Simulation summary

Q: What does r²SCAN give for AgBaPO4 in I-4?
A: The onset of the high-absorption region (α ≥ 10/μm) is 5.907 eV, the optical reflectivity at a wavelength of 589 nm is 6.661 %, the index of refraction n for 589 nm light is 1.696, the k (589 nm) is 0.000, the index of refraction n for 193 nm light is 2.127 and the k (193 nm) is 0.410.

Task: estimate the r²SCAN result for La3GeS2 in C2/m (Immm order).
Answer: atomic volume 27.4 Å³/atom

Q: What does PBEsol+DMFT give for CoFe3Nb2 in P63/mmc (at 12 GPa)?
A: The largest long-lived d-shell local moment in the paramagnetic state is 0.495 Bohr magnetons, the maximum equal-time d-shell moment is 1.843 Bohr magnetons and the effective mass enhancement is 1.510.

Task: estimate the r²SCAN result for AgNiW2 in Pmm2 (at 4 GPa).
Answer: atomic volume 14.5 Å³/atom

Q: What does SevenNet-l3i5 (machine-learned potential) give for zinc orthosilicate-II (at 2.5 GPa)?
A: The atomic volume is 11.6 Å³/atom.
Experiment gives Zn2SiO4 (R-3) at ambient pressure a volume of 12.42 Å³/atom (diffraction).

Task: estimate the PET-MAD-S 1.6 (machine-learned potential) result for AlIr2Sc in Fm-3m (on the lattice of ScIr2Cd).
Answer: bulk modulus B 138 GPa

Task: estimate the r2SCAN+rVV10 result for Mg2Ca6N in Fm-3m (remark: doubtful: it includes the strain energy of another functional's geometry).
Answer: E_f -0.37 eV/atom

Q: What does PBEsol give for A15 elemental tantalum?
A: The atomic volume is 18.2 Å³/atom.
As measured, Ta (P-421m) has a volume of 18.41 Å³/atom (diffraction).

Q: What does r²SCAN give for BaEuAg2Cu2Ge4 in C222?
A: The bulk modulus B is 74 GPa.

Task: estimate the rVV10 result for PbSnS2 in Amm2 (+0.5% biaxial strain in the (001) plane) (remark: doubtful).
Answer: effective mass of electrons 0.16 m_e

Q: What does r²SCAN give for In4Fe2LuY in Amm2?
A: The E_f is -0.22 eV/atom.

Q: What does LDA give for In5Zr4Zn in P4/mmm (on the lattice of MgZr4In5)?
A: The near-Fermi-level density of states (DOS, window half-width ≈ 0.2 eV) is 0.625 states/eV per atom.

Q: What does PBEsol give for AlIr3 in I4/mcm (at 10 GPa)?
A: The near-Fermi-level density of states (DOS, window half-width ≈ 0.2 eV) is 0.744 states/eV per atom.

Task: estimate the MACE-MPA-0 (machine-learned potential) result for In2PdY6 in P-62m.
Answer: G_VRH 20.54 GPa, E_VRH 52.97 GPa, elastic stiffness constant C11 65.00 GPa, elastic stiffness constant C12 28.68 GPa, elastic stiffness constant C13 31.88 GPa and elastic stiffness constant C33 62.32 GPa

Task: estimate the BLYP result for Zn2Cd3Hg3Se2Te6 in P1.
Answer: theoretical lowest direct bandgap 0.151 eV

Q: What does r²SCAN give for AlGaCdSe3Te in P1?
A: The effective mass of electrons is 0.19 m_e.